Compound; Symmetry; Case; Method; Remark; Result; measured
Nb2Sr3O8(01-15) surface; R-3; -; r2SCAN+rVV10; -; IP 6.7 eV; -
RaMgF4; Cmcm; -; r2SCAN+rVV10; -; formation energy from the elements -4.0 eV atom⁻¹; -
In2O5P; P-1; -; r2SCAN+rVV10; -; average volume per atom 12 Å3/atom; volume 12.28 Å³/atom (diffraction)
HgAg2SiTe3Se; Cm; -; r2SCAN+rVV10; -; formation energy from the elements -0.1 eV atom⁻¹; -
CsK2HoP2O8; P-3m1; -; DFT-r2SCAN; -; "clamped-ion dielectric permittivity ε(∞) 2.69; lowest optical phonon frequency at Γ 55 cm^-1; maximum zone-center phonon frequency with LO-TO splitting 1173 cm^-1"; -
LuYO4; Cm; -; DFT-r2SCAN; -; average volume per atom 12 Å3/atom; -
Co3DySi2; P6/mmm; -; DFT-r2SCAN; 4f levels left out; calculated band gap 0.0 eV; -
ordered Cd0.2Zn0.8Te; P3m1; -; perturbation theory (r2SCAN); -; electronic relative permittivity ε_el provided to AMSET 7.6; -
Tl4Pd4Ba3; Immm; -; DFT-r2SCAN; -; average volume per atom 27 Å3/atom; -
ordered BeGeAs1.5P0.5; C2; -; r2SCAN, from the elastic constants; -; "longitudinal sound velocity v_l (polycrystalline average) 5.98 km s⁻¹; transverse elastic wave velocity v_t of the polycrystalline material 3.68 km s⁻¹; Debye characteristic temperature from elastic data 449 K"; -
CdRb4Cl6; R-3c; -; phonons at Γ and the response to a field (r2SCAN); -; "static permittivity entered in the AMSET transport calculation 5.9; effective polar optical phonon energy ħω_po 21 meV"; -
Te2O5; P2_1; -; DFT-r2SCAN; -; "ρ_calc 5.58 g/cm^3; decomposition energy (negative if stable) -7 meV per atom; cohesive energy of the solid 3.68 eV atom⁻¹"; density 5.69 g/cm³
La3AlSe6; Cmc21; -; r2SCANh; -; calculated band gap 2.8 eV; -
CuTmO2; P3m1; -; DD-r2SCANH; 4f levels left out; calculated band gap 3.0 eV; -
Sc3Ni4Ge4; Immm; (015) surface, no spin; DFT-r2SCAN; -; surface formation energy 1.6 J/m²; -
Zn3NbZr4; P4/mmm; -; DFT-r2SCAN; -; "ρ_calc 7.16 g/cm^3; decomposition energy (negative if stable) 34 meV per atom; cohesive energy of the solid 4.41 eV atom⁻¹; Fermi-level density of states 0.76 per eV per atom"; -